Simulation summary

DFT-PBE run on B11 TiAu [P4/nmm], Nb substituting for Ti, 1 in 16 finished: mean density of states in a window of roughly ±0.4 eV centred on EF = 0.626 states/eV per atom
RPBE+D3 run on SrPbF4 [R-3m], (11-20) surface, 8.3 Å film finished: calculated bandgap energy = 4.86 eV
DFT-PBE run on Zr3Ag [Pm-3m, No. 221], neutral vacant Zr site (Vac_{Zr}) (site 2 of 2), 32-atom simulation cell finished: mean density of states in a window of roughly ±0.4 eV centred on EF = 1.287 states/eV per atom
DFT-PBEsol run on Ge2Si3 [R3m, No. 160] finished: calculated largest eigenvalue gap in the neighborhood of the Fermi level = 0.321 eV, calculated E_LUMO − E_HOMO = 0.321 eV
PBE0@PBE run on ferroelectric lithium niobate, (11-20) slab, 10.3-Å-thick slab finished: conduction band minimum below the vacuum level = 2.77 eV; vs observed: LiNbO3 (R3c): electron affinity 1.5 eV
DFT-PBE run on TiNbGe2Si2 [C2], (100) surface, 6.4 Å film finished: vacuum work function = 4.08 eV
HSE06+D3(BJ)-ATM run on Sc2InN3 [P-3m1, No. 164], (10-10) slab, 8.4-Å-thick slab finished: conduction band minimum below the vacuum level = 3.23 eV
DFT-PBE run on gallium nitride, Sb at the Ga position (Sb_{Ga}), +0.75% biaxial strain in the (0001) plane, 1/18 doping finished: substitution energy E_sub = 4.19 eV
DFT-PBEsol run on hafnium titanate [P21/m, No. 11], (010) slab, 7.7-Å-thick slab finished: IP = 7.45 eV
HSE06@PBE run on In2Al3P2As3 [R3m, No. 160] finished: calculated largest eigenvalue gap in the neighborhood of the Fermi level = 1.663 eV, calculated E_LUMO − E_HOMO = 1.663 eV
DFT-r2SCAN run on indium antimonide, Mg at the In position (Mg_{In}), 1/16 substitution finished: length of lattice vector a = 6.545 Å, average bond length at the dopant site (4 nearest neighbors) = 2.799 Å, change in average atomic volume = -0.687 %
DFT-PBEsol run on Sc2Pt3Si2 [Pbam], (010) surface, 8.7 Å film finished: mean density of states in a window of roughly ±0.2 eV centred on EF = 0.485 states/eV per atom
DFT-PBE run on MgZnO2 [Cm, No. 8], Al at the Zn position (Al_{Zn}) (site 2 of 2), 12.5% Al substitution finished: calculated largest eigenvalue gap in the neighborhood of the Fermi level = 1.749 eV, calculated E_LUMO − E_HOMO = 0.000 eV; vs observed: Mg0.5Zn0.5O (alloy): band gap 4.5 eV (film)
BLYP run on FeB-type titanium monosilicide, (001) slab, 12.4-Å-thick slab finished: vacuum work function = 3.42 eV
DFT-PBEsol run on V3RuCo2Si3 [Imm2, No. 44], (100) slab, 3.9-Å-thick slab finished: mean NN distance = 2.177 Å, slab thickness d between the centres of the outermost atoms = 2.089 Å, minimum nearest-neighbour distance = 2.094 Å
DFT-PBE run on Mg2SiGeO6 [Cm, No. 8] finished: formation energy referenced to the C2/m phases of MgSiO3 and MgGeO3 = 12.27 meV/atom
vdW-DF2 run on Hf3Ti3Cr2N8 [Immm, No. 71] finished: net spin moment = 0.32 μB/atom
DFT-PBEsol run on FeNiGe2 [Pmn21, No. 31], (010) slab, 5.5-Å-thick slab (remark: doubtful) finished: vacuum work function = 4.88 eV
MACE-MPA-0 (machine-learned potential) run on Ni3Ga4 [C2/m, No. 12], (110) slab, 10.9-Å-thick slab finished: specific surface energy = 1.15 J/m2
DFT-r2SCAN run on TaAl12, (001) thin film, thickness ≈ 8 Å, In substituted for the outermost Al finished: vacuum work function = 3.91 eV
RPBE run on hexagonal close-packed zinc, (10-10) slab, 9.1-Å-thick slab finished: vacuum work function = 4.12 eV; vs observed: Zn (P63/mmc): work function 4.24 eV (clean surface in vacuum)
rSCAN run on zinc-blende CdS [F-43m], (110) surface, 10.5 Å film finished: conduction band minimum below the vacuum level = 4.40 eV; vs observed: CdS (P63mc): electron affinity 4.5 eV (approximate value)
PBE+D3(BJ) run on monoclinic molybdenum ditelluride finished: volume per atom = 24.0 Å³ per atom; vs observed: MoTe2 (P63/mmc): volume 24.96 Å³/atom (diffraction)
DFT (LDA) run on ScSbSeTe2 [R3m, No. 160], nanosheet, 1-layer (remark: doubtful) finished: IP = 4.66 eV